Simulation summary

When 4H-Ag (-1.2% biaxial strain in the (0001) plane) is calculated with EAM (force field), the cell volume per atom is 16.8 Å3/atom. Measurements on unstrained Ag (P63/mmc) find a volume of 18.04 Å³/atom (diffraction).

When CsCl-type InRh is calculated with CHGNet 0.3.0 (machine-learned potential), the cell volume per atom is 17.1 Å3/atom. As measured, it has a volume of 16.32 Å³/atom (diffraction).

We ran r2SCAN on AgAuBiPd in R-3m (at 20 GPa) and found that its cell volume per atom is 16.9 Å3/atom.

When In in Fm-3m is calculated with PBE, the cell volume per atom is 27.6 Å3/atom. Experimentally, In (I4/mmm) has a volume of 26.02 Å³/atom (diffraction).

We ran SevenNet-l3i5+D3(BJ) (machine-learned potential) on AsIMg<sub>2</sub> in R3m and found that its cell volume per atom is 29.6 Å3/atom.

We ran PBE on Mn<sub>5</sub>Pd<sub>3</sub>Pt<sub>2</sub> in P2/m (+2.4% biaxial strain in the (010) plane) and found that its cell volume per atom is 15.6 Å3/atom.

When Li<sub>4</sub>O<sub>4</sub>W in I4/mmm is calculated with MACE-MPA-0 (machine-learned potential), the cell volume per atom is 11.3 Å3/atom.

We ran PBE+U on BeCsF<sub>6</sub>Ni in Imma and found that its cell volume per atom is 13.3 Å3/atom.

We ran PET-MAD-S 1.6 (machine-learned potential) on Al<sub>6</sub>Cu<sub>2</sub>NiRu<sub>3</sub> in Cmmm and found that its cell volume per atom is 12.9 Å3/atom.

When Nb<sub>2</sub>TaW<sub>2</sub> in I4/mmm is calculated with MACE-MPA-0 (machine-learned potential), the cell volume per atom is 17.3 Å3/atom.

We ran PBE+D3(BJ) on NbSTe in P-6m2 and found that its cell volume per atom is 21.5 Å3/atom.

When Si<sub>5</sub>Sn in P3m1 is calculated with PBE, the cell volume per atom is 22.7 Å3/atom.

We ran r2SCAN on Ba<sub>2</sub>O<sub>6</sub>SnTi in P4/mmm (-0.8% biaxial strain in the (100) plane) and found that its cell volume per atom is 13.3 Å3/atom.

When TiMo2SnSe8 in C2/m (-1% uniaxial strain along [001]) is calculated with GFN1-xTB (tight binding) (remark: doubtful: it relaxed to a cell whose proportions differ from the given one's by over 8%), the cell volume per atom is 21.2 Å3/atom.

When As<sub>2</sub>B<sub>3</sub>P in Imm2 (+2.4% biaxial strain in the (100) plane) is calculated with PBEsol, the cell volume per atom is 13.4 Å3/atom.

We ran MACE-MPA-0+D3(BJ) (machine-learned potential) on HfSSe in P3m1 (-0.5% biaxial strain in the (0001) plane) and found that its cell volume per atom is 22.6 Å3/atom.

When ordered Sc<sub>0.75</sub>Al<sub>0.25</sub>N in R-3m is calculated with PBEsol, the cell volume per atom is 10.5 Å3/atom.

We ran SevenNet-l3i5 (machine-learned potential) on Ni2AgCuSn4 in P2/m and found that its cell volume per atom is 19.4 Å3/atom.

We ran PBE on CdCs<sub>6</sub>NiO<sub>2</sub> in P-6m2 (-0.5% biaxial strain in the (10-10) plane) and found that its cell volume per atom is 44.3 Å3/atom.

When In3AlN4 in Pm is calculated with PET-OMAD-S (machine-learned potential), the cell volume per atom is 14.1 Å3/atom.

We ran PBEsol+D3 on AuKO<sub>6</sub>Se in P312 and found that its cell volume per atom is 14.5 Å3/atom.

When CrO<sub>6</sub>S in P4mm is calculated with r2SCAN+rVV10, the cell volume per atom is 12.1 Å3/atom.

We ran vdW-DF on Ti3ReS8 in P-6m2 (pressurized to 0.5 GPa) and found that its cell volume per atom is 20.5 Å3/atom.

We ran PBE on AgIn in Pm-3m and found that its cell volume per atom is 21.5 Å3/atom.

We ran LDA on cubic O<sub>2</sub>Zr in Fm-3m and found that its cell volume per atom is 10.5 Å3/atom. Experiment gives O2Zr (Fm-3m) a volume of 11.34 Å³/atom (diffraction).

When TaMoW2 in F-43m is calculated with r2SCAN, the cell volume per atom is 16.3 Å3/atom.

When tetragonal SrHfO3 in I4/mcm is calculated with PET-OMat-S (machine-learned potential), the cell volume per atom is 13.9 Å3/atom.

When sinoite (N<sub>2</sub>OSi<sub>2</sub>) (-1% uniaxial strain along [001]) is calculated with PBE, the cell volume per atom is 12.1 Å3/atom. In experiments on unstrained N2OSi2 (Cmc21), the volume is 11.76 Å³/atom (diffraction).

When ordered Ta<sub>0.6</sub>Nb<sub>0.4</sub>C in R-3m (-1% biaxial strain in the (0001) plane) is calculated with PBEsol, the cell volume per atom is 10.8 Å3/atom.

We ran PBEsol on Sr2HfSnO6 in P4/mmm (started as P4mm) and found that its cell volume per atom is 13.6 Å3/atom.

When Ni<sub>3</sub>Rb<sub>2</sub>S<sub>4</sub> in Fmmm is calculated with CHGNet 0.3.0 (machine-learned potential), the cell volume per atom is 23.2 Å3/atom.

When gamma′-AlNi<sub>3</sub> in Pm-3m (at 4 GPa) is calculated with EAM (force field), the cell volume per atom is 10.8 Å3/atom.